DFT results

Ti-Ta-Co compound Ti₂TaCo₃ (Cm), uniaxial [001] strain of -0.8%; r2SCAN meta-GGA; density of states within about 0.4 eV of the Fermi energy: 0.874 states/eV per atom; energy difference ΔE with respect to the unstrained lattice: 0.277 meV/atom; σ (uniaxial, tension positive): -0.731 GPa
Nb₄Mo₂C₃N₃ (P3m1); GGA-PBE; density of states within about 0.4 eV of the Fermi energy: 0.338 states/eV per atom
zinc nickel oxide (ZnNi₂O₄) (I4₁/a); GGA-PBEsol; density of states within about 0.4 eV of the Fermi energy: 0.534 states/eV per atom; near-E_F spin polarization: 81.00 %; maximum site-projected spin moment: 0.747 μB
CoCd2 (Fddd); RPBE; density of states within about 0.4 eV of the Fermi energy: 0.725 states/eV per atom; near-E_F spin polarization: -47.66 %; maximum site-projected spin moment: 1.344 μB
Ir-Rh-Co compound IrRh₂Co₉ (P6̄2m), +0.75% (0001) biaxial strain; DFT-LDA (remark: doubtful: the average over energy may be far from the value at the Fermi level itself, and can even change the other way); density of states within about 0.4 eV of the Fermi energy: 1.272 states/eV per atom
nickel cobalt telluride (NiCo₂Te₄) (Fd3̄m); MS2; density of states within about 0.4 eV of the Fermi energy: 0.430 states/eV per atom
Y2CoGa8 (P4/mmm), +2.4% biaxial strain in the (110) plane, other dimensions held; DFT-LDA; density of states within about 0.4 eV of the Fermi energy: 0.349 states/eV per atom; energy difference ΔE with respect to the unstrained lattice: 13.08 meV/atom; average in-plane stress (σ_xx + σ_yy)/2 (tensile > 0): 4.923 GPa
TiSSe (P3̄m1); GGA-PBEsol; density of states within about 0.4 eV of the Fermi energy: 0.413 states/eV per atom
Ir3Ge7-type trimolybdenum heptaantimonide; AM05 (remark: doubtful); density of states within about 0.4 eV of the Fermi energy: 0.720 states/eV per atom
iridium ditelluride (Pa3̄); DFT-LDA; density of states within about 0.4 eV of the Fermi energy: 0.664 states/eV per atom
K2CuF4 (Fmmm); DFT-LDA (remark: not the ground state; doubtful); density of states within about 0.4 eV of the Fermi energy: 0.342 states/eV per atom
hafnium molybdenum titanium oxide (HfMoTi₂O₈) (P422); BLYP; density of states within about 0.4 eV of the Fermi energy: 0.512 states/eV per atom
Ti₂WSiO₈ (Pm); SCAN; density of states within about 0.4 eV of the Fermi energy: 0.323 states/eV per atom
Ti-Ta-Al compound TiTaAl₂ (C2/m), uniaxial strain ∥ [010]: +1.5%, transverse dimensions constant; DFT-LDA; density of states within about 0.4 eV of the Fermi energy: 0.627 states/eV per atom
niobium tungsten palladium silicide (Nb₃WPd₄Si₄) (Pm); rSCAN; density of states within about 0.4 eV of the Fermi energy: 0.494 states/eV per atom
niobium tungsten silicide (NbW₃Si₈) (Cmmm); DFT-LDA; density of states within about 0.4 eV of the Fermi energy: 0.238 states/eV per atom
Ti₂CN (Cmmm), [100], [010] shear strain component = +4.5%; LAK; density of states within about 0.4 eV of the Fermi energy: 0.292 states/eV per atom
cobalt nickel silicide (CoNi₄Si₁₀) (R3̄m), uniaxial [0001] strain of -2.25%; r2SCAN meta-GGA; density of states within about 0.4 eV of the Fermi energy: 0.195 states/eV per atom; energy difference ΔE with respect to the unstrained lattice: 6.308 meV/atom; σ (uniaxial, tension positive): -7.069 GPa
magnesium cadmium copper oxide (MgCdCu₂O₄) (Pm), 62% unlike-species pairs, Pm ordering; WC (remark: doubtful); density of states within about 0.4 eV of the Fermi energy: 0.701 states/eV per atom
Pb₆C₅Ge (Cm); GGA-PBEsol; density of states within about 0.4 eV of the Fermi energy: 0.145 states/eV per atom
MnPBr (Pca2₁), ferromagnetic; r2SCAN meta-GGA; density of states within about 0.4 eV of the Fermi energy: 0.289 states/eV per atom; near-E_F spin polarization: 59.71 %; maximum site-projected spin moment: 3.409 μB
Al₅InN₅As (P3m1); TPSS; density of states within about 0.4 eV of the Fermi energy: 0.117 states/eV per atom
AlB₃As₄ (Imm2), under an applied pressure of 4.5 GPa; DFT-LDA; density of states within about 0.4 eV of the Fermi energy: 0.152 states/eV per atom
ruthenium cobalt nickel silicide (RuCo₂NiSi₈) (Cm); DFT-LDA; density of states within about 0.4 eV of the Fermi energy: 0.359 states/eV per atom
zeta-Mn2N (Pbcn); PW91; density of states within about 0.4 eV of the Fermi energy: 0.896 states/eV per atom; near-E_F spin polarization: 5.53 %; maximum site-projected spin moment: 1.940 μB [observed: ordered moment = 1.6 μB (orthorhombic, for Mn, 120 K)]
Ta2NbBiO10 (Pm); GGA-PBE (remark: doubtful); density of states within about 0.4 eV of the Fermi energy: 0.143 states/eV per atom
Pb2Cd3ZnSe6 (P4/mmm), at 0.5 GPa; r2SCAN meta-GGA; density of states within about 0.4 eV of the Fermi energy: 0.121 states/eV per atom
titanium niobium nitride (Ti₂NbN₃) (Immm); r2SCAN meta-GGA; density of states within about 0.4 eV of the Fermi energy: 0.416 states/eV per atom; energy relative to the Pmmm ordering: -9.524 meV/atom
Ce-Zn compound Ce₂Zn₁₇ (R3̄m); r2SCAN meta-GGA (remark: doubtful); density of states within about 0.4 eV of the Fermi energy: 0.632 states/eV per atom; near-E_F spin polarization: 54.66 %
Mo₃TaS₆Se₂ (Pm), +2% biaxial strain in (001), no Poisson relaxation; GGA-PBEsol (remark: doubtful); density of states within about 0.4 eV of the Fermi energy: 0.245 states/eV per atom
magnesium copper tungsten oxide (MgCuW₂O₈) (P2); revTPSS; density of states within about 0.4 eV of the Fermi energy: 0.192 states/eV per atom; near-E_F spin polarization: -91.93 %; maximum site-projected spin moment: 0.654 μB
Ni-Pt compound NiPt (P3m1), ferromagnetic; revPBE; density of states within about 0.4 eV of the Fermi energy: 1.486 states/eV per atom; near-E_F spin polarization: -54.24 %; maximum site-projected spin moment: 0.838 μB [observed: Ni0.5Pt0.5 (alloy, Fm-3m): ordered moment = 0.28 μB (for Ni, magnetic diffuse neutron scattering)]